Computed values

Crystal & Space group & Case & Theory & Result & measured \\
\hline
SnSi4C5 & R3m, rhombohedral & - & DFT (PBEsol) & theoretical band gap 0.93 eV & - \\
Au & - & - & revTPSS & volume 17.0 Å³ per atom & volume 16.88 Å³/atom (293 K, diffraction) \\
Fe2Co3Ni3 & P4mm & - & DFT (PBEsol) & density of states within about 0.2 eV of the Fermi level 0.792 states/eV per atom; spin polarisation near the Fermi level -55.79 %; largest spin moment on one atom 2.668 μB & - \\
GaSe & - & ultrathin sheet, using the GaTe cell parameters & DFT (PBE) & electron affinity 5.28 eV & - \\
Ti5SiN8 & F-43m, cubic & - & GLLB-SC & theoretical smallest direct gap 1.461 eV & - \\
WMoN2 & Pmma, orthorhombic & - & PET-OMat-S (machine-learned potential) & bulk modulus 351 GPa & - \\
HgZnTe2 & P-4m2, tetragonal & under uniaxial strain of -2.25% in the [110] direction & DFT (PBEsol) & mean transverse strain 0.915 % & - \\
MgSnO2 & P4/nmm, tetragonal & - & vdW-DF-cx & formation energy -1.88 eV per atom & - \\
MoTiN2 & P4/mmm, tetragonal & - & rev-vdW-DF2 & bulk modulus 310 GPa & - \\
Y2AsTe2S & P-3m1, trigonal & - & DFT (PBE) & formation energy -0.93 eV per atom & - \\
CHf2O6 & C2, monoclinic & - & DFT (LDA) & hole mass (harmonic mean over directions) 2.774 m_e & - \\
GaAlPSb & Pmm2, orthorhombic & +2% isotropic strain within the (010) plane & DFT (PBEsol) & lowest optical phonon at the zone centre (negative if imaginary) 75.95 cm⁻¹ & - \\
Pt6PbSi2 & P-62m, hexagonal & - & PET-OMAD-S (machine-learned potential) & volume 15.9 Å³ per atom & - \\
Ti4Ru2CN & P-3m1, trigonal & - & SevenNet-0 (machine-learned potential) & shear modulus (Hill average) 61.32 GPa; Young's modulus (Hill average) 170.2 GPa; elastic constant C11 329.3 GPa; elastic constant C12 204.1 GPa; elastic constant C13 211.4 GPa; elastic constant C33 368.1 GPa & - \\
Hg2Cd2SeSTe2 & Pmm2, orthorhombic & biaxially strained by +1% in the (001) plane, cell otherwise fixed & Stillinger-Weber (force field) & energy relative to the unstrained cell 1.934 meV/atom; mean in-plane stress, positive in tension 1.019 GPa & - \\
NiBr2 & - & ultrathin sheet, uniaxially strained in-plane by +2%, normal to a shortest lattice vector, remaining dimensions unchanged & DFT (PBEsol) & ionization energy 5.81 eV & - \\